{"compound": "zinc-blende ZnSe", "space_group": "F-43m", "system": "-2% uniaxial strain along [111]", "method": "MACE-MPA-0 (machine-learned potential)", "volume [Å³ per atom]": 23, "observed": "unstrained ZnSe (F-43m): volume = 22.55 Å³/atom (diffraction)"}
{"compound": "NbCr₂RuCN", "space_group": "Pm", "system": "ε_biax = -1% in the (001) plane", "method": "PBE", "longest distance from Cr to its first shell of neighbours [Å]": 2.001, "strain normal to the (001) plane [%]": 0.733}
{"compound": "InAu₃O₂", "space_group": "Cmme", "method": "r2SCAN", "volume [Å³ per atom]": 19}
{"compound": "PbCd2Se3", "space_group": "Imm2", "method": "PBEsol", "computed smallest direct gap [eV]": 1.583}